Simulation summary

Task: estimate the rVV10 result for PtTi2S4Se2 in P3m1.
Answer: volume 20.7 Å3/atom

Q: What does DFT-LDA give for RbO2Cl in Cmcm?
A: The volume is 17.9 Å3/atom.

Task: estimate the SevenNet-0 (machine-learned potential) result for HfPb2GeN4 in Cm.
Answer: lowest Γ-point phonon frequency excluding acoustic modes (imaginary reported as negative) 37.63 1/cm

Task: estimate the BEEF-vdW result for MgZn2O3 (magnesium zinc oxide) in P3m1 (+3% biaxial strain parallel to (0001)).
Answer: calculated band gap 1.32 eV
Experimentally, MgZn2O3 (alloy, P63mc) has a band gap of 3.99 eV (film, optical transmission).

Q: What does r2SCAN meta-GGA give for Ge in P42/mnm?
A: The longitudinal acoustic velocity (polycrystalline average) is 4.871 km s⁻¹, the polycrystalline transverse sound velocity is 2.867 km s⁻¹ and the elastic Debye temperature θ_D is 319.4 K.
When Ge (Fd-3m) is measured, the longitudinal speed of sound is 5400 m/s, or 5.4 km/s (low frequency) and the transverse speed of sound is 3.18 km/s (298 K, quasi-isotropic). When Ge (phase not stated) is measured, the Debye temperature is 374 K (listed as high-temperature value).

Task: estimate the HSE06+D3(BJ) result for SnSc2Si3O11 in P1 (fixed Al2SnSi3O11 cell).
Answer: calculated band gap 5.36 eV

Q: What does r2SCAN meta-GGA give for CuSn2Sb in R3m?
A: The ΔE_f is 0.17 eV/atom.

Task: estimate the HSE06 hybrid DFT result for TiW3 intermetallic in Fm-3m (remark: doubtful: it includes the strain energy of another functional's geometry).
Answer: ΔE_f -0.02 eV/atom

Q: What does HSE06 hybrid DFT give for ZrRuZn2 intermetallic in P4/mmm (fixed ZrRuAu2 cell)?
A: The calculated band gap is 0.00 eV.

Q: What does DFT (PBEsol) give for MnAgF6 (manganese silver fluoride) in R-3 (remark: doubtful: the cells may be in different spin or electronic states, so their differences needn't come from the stated change; without LO-TO splitting)?
A: The maximum zone-center phonon frequency (no LO-TO splitting) is 578 1/cm.

Q: What does DFT (PBEsol) give for SrYAlGa3 intermetallic in R3m?
A: The volume is 20.4 Å3/atom.

Task: estimate the HSE06 hybrid DFT result for CrB-type NbB in Cmcm (-1.6% biaxial strain parallel to (001)).
Answer: calculated band gap 0.00 eV
Measurements on unstrained NbB (Cmcm) find a band gap of 0 eV (a metal, no gap).